Computed values

PdAuSn (F-43m) | r²SCAN | volume 20.9 Å^3/atom
beta-Sn, uniaxial [001] strain of -1.2% | PET-OMat-S (machine-learned potential) | volume 28.2 Å^3/atom [lab value: unstrained Sn (I41/amd): volume = 27.06 Å³/atom (298 K, diffraction)]
IrNi3Cu4 intermetallic (Cmm2) | HISS (remark: doubtful) | volume 12.3 Å^3/atom
calcium cadmium nitride (Ca6Cd2N) (Fm-3m), biaxially strained by -1% in the (111) plane | HSE | volume 28.8 Å^3/atom
indium yttrium telluride (InYTe2) (Cccm) | MACE-MPA-0 (machine-learned potential) | volume 31.6 Å^3/atom
AuIn2 (Fm-3m), -0.75% uniaxial strain along [111] | r2SCAN+SOC | volume 23.4 Å^3/atom [lab value: unstrained AuIn2 (Fm-3m): volume = 22.91 Å³/atom (diffraction)]
ScTiPd6 intermetallic (P4/mmm), biaxially strained by -1% in the (001) plane | r²SCAN | volume 15.2 Å^3/atom
LaNi3PtGa6 intermetallic (Amm2) | GGA-PBEsol | volume 15.3 Å^3/atom
tungsten molybdenum nitride (WMo5N3) (P3m1) | GGA-PBEsol | volume 11.8 Å^3/atom
lanthanum platinum gallium silicide (LaPtGaSi) (Cmcm) | HSE | volume 20.4 Å^3/atom
SiSn (Pnnm) | r²SCAN | volume 27.0 Å^3/atom
MoFeGa intermetallic (Imm2), moments aligned ↑↑↓ | r²SCAN (remark: doubtful: it relaxed to a cell whose proportions differ from the given one's by over 8%) | volume 13.7 Å^3/atom
AgO8P2Rh (C2/m), biaxially strained by +1% in the (001) plane | GGA-PBEsol (remark: doubtful) | volume 12.2 Å^3/atom
Cr4AlN3 (P63/mmc) | MACE-MPA-0 (machine-learned potential) | volume 9.6 Å^3/atom
cadmium lead tin sulfide (Cd2Pb3Sn3S8) (Pmm2), uniaxial [100] strain of +1% | SOGGA | volume 23.2 Å^3/atom
CsNa2As (R3m) | PBEsol+D3 | volume 35.4 Å^3/atom